Simulation summary

Calculations on the triclinic SrSi7P10(001) surface [P1] with r²SCAN (remark: may be polar) yield a surface energy of 0.76 J/m². Calculations on tetragonal KSr2Cr4P4 [I4mm] with r2SCAN+rVV10 yield an E_exfol of 26.7 meV/Å² and an E_exf (no vdW term) of 19.1 meV/Å². Calculations on Te replacing I in trigonal CuI [P-3m1] with the study of a defect (r2SCAN+rVV10, along one configuration coordinate) yield a width of the acceptor-related luminescence band at room temperature of 0.20 eV. With r2SCANh, we obtain for monoclinic Sr3Ge2Sb4 [P21/c] a theoretical energy band gap of 1.14 eV. With r²SCAN, we obtain for Ba2Lu2Se5 [Cmc21] a heat of formation of -2.21 eV atom⁻¹. Calculations on orthorhombic SrGe [P212121] with HSE yield a theoretical energy band gap of 0.63 eV. With r2SCAN+rVV10, we obtain for hexagonal CsLaO2 [P63/mmc] a net magnetization of 0.00 Bohr magnetons per atom. With r²SCAN, we obtain for a neutral vacancy on the Ni sublattice in tetragonal HfNiPd [P4/nmm] (Ni-rich regime) a defect formation energy of 1.08 eV. Calculations on rhombohedral GaAl3O6 [R-3] with HSE yield a theoretical direct gap Eg^dir of 6.92 eV and a theoretical band gap including spin-orbit coupling of 6.86 eV. Measurements on GaAl3O6 (alloy, R-3c) find a band gap of 7.88 eV (film, XPS energy-loss onset). Calculations on rhombohedral Zr6Cu3P8 [R-3m] with r²SCAN yield a calculated density of 5.50 g/cm3, an energy above the convex hull of competing phases of 35 meV per atom, a cohesive energy of the solid of 5.42 eV atom⁻¹ and a total density of states (TDOS) at EF of 0.28 per eV per atom. Calculations on RbGa3Te4 [Cm] with r2SCAN+rVV10 yield a cell volume per atom of 34.1 Å³/atom. Calculations on a neutral vacancy on the O sublattice in cubic BaSnO3 [Pm-3m] with r2SCAN with the RPA's correction yield a V_O formation energy (RPA-corrected) of 4.73 eV. Calculations on Ba16HfOsW6O40 [P1] with r²SCAN yield a cell volume per atom of 15.5 Å³/atom. Calculations on tetragonal Cu3Si [I4/mmm] with r²SCAN yield a net magnetization of 0.00 Bohr magnetons per atom. With r²SCAN, we obtain for monoclinic Ag2ZnGeS4 [Pc] a net magnetization of 0.00 Bohr magnetons per atom. With r²SCAN, we obtain for the cubic Laves phase HfCo2(311) surface an E_vac − EF of 4.24 eV. Calculations on alpha-ZrSi [Pnma] with r2SCAN, quasi-harmonic to first order yield a direction-averaged linear expansion coefficient αL(300 K) computed with the r2SCAN functional of 7.4 10⁻⁶/K, a r2SCAN average linear TEC in the range 300–1000 K of 8.2 10⁻⁶/K, a mode-averaged Grüneisen parameter at room temperature calculated with the r²SCAN functional of 1.57 and an αV BT (300 K, r²SCAN) of 3.25 MPa/K. Experiment gives ZrSi (phase not stated) a linear thermal expansion coefficient of 8.3 10⁻⁶/K. Calculations on D019 LaAl3 with r2SCAN, from the Fermi surface yield an average plasma frequency of 3.51 eV. Calculations on monoclinic Rb4Nb9O16 [Cm] with r²SCAN yield a bulk modulus B0 of 114 GPa. With r²SCAN, we obtain for CsSc18As12Te9 [P-62m] a bulk modulus B0 of 35 GPa. With r²SCAN, we obtain for V6RhAl [Pm-3] a heat of formation of -0.29 eV atom⁻¹. With r²SCAN, we obtain for the (010) surface of AlOF [Pmn21] an IP of 7.53 eV. With HSE, we obtain for orthorhombic ThZr2N4 [Cmcm] a theoretical direct gap Eg^dir of 0.87 eV, a theoretical band gap including spin-orbit coupling of 0.44 eV, a calculated density of 8.32 g/cm3 and an energy above the convex hull of competing phases of -24 meV per atom. Calculations on RbWO3 [Pm-3m] with GGA-PBEsol yield a heat of formation of -2.14 eV atom⁻¹. With r2SCAN+rVV10, we obtain for trigonal Ag3SiTe3 [P-3] a heat of formation of -0.03 eV atom⁻¹. With r²SCAN, we obtain for monoclinic CoSc9Ga2Ta3Nb9O48 [P2] a cell volume per atom of 11.3 Å³/atom. Calculations on orthorhombic CaNi8Zn11Ge4 [Imm2] with HSE yield a theoretical energy band gap of 0.00 eV. With r2SCAN+D4, we obtain for monoclinic GeTe2 [P21/c] an E_exfol of 13.7 meV/Å² and an E_exf (no vdW term) of 5.5 meV/Å². With r2SCAN+rVV10, we obtain for triclinic Na3Ga3SiSe8 [P-1] a bulk modulus B0 of 26 GPa. Calculations on the tetragonal Ru2ZnSn(110) surface [P4/mmm] with r2SCAN+rVV10 yield an E_vac − EF of 4.65 eV. With r2SCAN+rVV10, we obtain for Ba5Sb4Te3 [I4/mmm] a calculated density of 5.53 g/cm3, an energy above the convex hull of competing phases of 196 meV per atom, a cohesive energy of the solid of 3.80 eV atom⁻¹ and a total density of states (TDOS) at EF of 0.34 per eV per atom. With r²SCAN, we obtain for monoclinic CaZr4O4 [P2/m] (remark: the magnetic order is undecided) a net magnetization of 0.11 Bohr magnetons per atom.